crystal & symmetry & case & lab value & theory & remark & result \\
\hline
HgMoF$_{6}$ & P6$_{3}$/mmc & - & - & HSE06 hybrid DFT & doubtful: it includes the strain energy of another functional's geometry & energy relative to the R-3 structure -0.53 meV/atom \\
Sr2FeIr4Ge3 & P-4m2 & +0.75% uniaxial strain along [110] & - & DFT (PBEsol) & - & density of states within about 0.2 eV of the Fermi level 0.575 states/eV per atom; spin polarisation near the Fermi level -33.53 %; largest spin moment on one atom 2.728 μB; energy relative to the unstrained cell 0.443 meV/atom; uniaxial stress, positive in tension 1.113 GPa \\
Y$_{6}$Si$_{2}$PTe$_{3}$ & C2/m & +2% biaxial strain in the (001) plane & - & DFT (PBEsol) & - & density of states within about 0.4 eV of the Fermi level 0.255 states/eV per atom; energy relative to the unstrained cell 7.732 meV/atom; mean in-plane stress, positive in tension 2.354 GPa \\
LiFe$_{3}$C & Pm-3m & - & - & r2SCAN meta-GGA & doubtful & elastic constant C11 48.38 GPa; elastic constant C12 176.8 GPa; elastic constant C44 -79.60 GPa \\
calcium pyroantimonate (Ca$_{2}$Sb$_{2}$O$_{7}$) & P2$_{1}$ & - & - & DFT (PBEsol) & doubtful & mean electronic relative permittivity 4.496; long-wavelength refractive index (mean over directions) 2.120 \\
WGe$_{4}$C$_{5}$ & R3m & on the lattice of WSi4C5 & - & r2SCAN meta-GGA & - & density of states within about 0.2 eV of the Fermi level 0.127 states/eV per atom \\
Y6RuO12 & R-3 & - & - & MACE-MPA-0 (machine-learned potential) & - & volume 13.8 Å³ per atom \\
lead titanium oxide (PbTiO$_{3}$) & P2$_{1}$/m & - & PbTiO3 (P4mm): volume = 12.67 Å³/atom (158 K, diffraction) & r2SCAN meta-GGA & - & volume 15.3 Å³ per atom \\
1T-vanadium(IV) selenide & - & at 0.5 GPa & - & LDA+SOC & - & density of states within about 0.2 eV of the Fermi level 0.895 states/eV per atom; mean Fermi velocity 2.630 10⁵ m/s; largest spin moment on one atom 0.000 μB \\
Na$_{2}$LaYS$_{4}$ & I-4m2 & - & - & DFT (PBEsol) & - & computed smallest direct gap 2.151 eV \\
BaVAs$_{2}$O$_{8}$ & C2/m & +0.5% biaxial strain in the (001) plane & - & r2SCAN meta-GGA & - & longest distance from V to its first shell of neighbours 1.952 Å; strain normal to the (001) plane -0.283 % \\
PbMn2STe2 & Imm2 & - & - & r2SCAN meta-GGA & not the ground state & formation energy -0.55 eV per atom \\
Mg2Cd3ZnS6 & P2/m & -1% uniaxial strain along [001] & - & DFT (PBEsol) & - & energy relative to the unstrained cell 0.669 meV/atom; uniaxial stress, positive in tension -0.988 GPa \\
Nb$_{2}$Al & I4/mmm & - & - & RPA@r2SCAN & - & formation energy -0.19 eV per atom \\
Nb4W2CoCu & R-3m & - & - & DFT (PBEsol) & - & lowest optical phonon at the zone centre (negative if imaginary) 97.48 cm⁻¹ \\
MgLa2CrO6 & R-3 & +0.8% biaxial strain in the (0001) plane & - & DFT (PBEsol) & - & reflectance at 589 nm 18.95 %; refractive index at 589 nm 2.530; extinction coefficient at 589 nm 0.161; refractive index at 193 nm 2.113; extinction coefficient at 193 nm 1.145 \\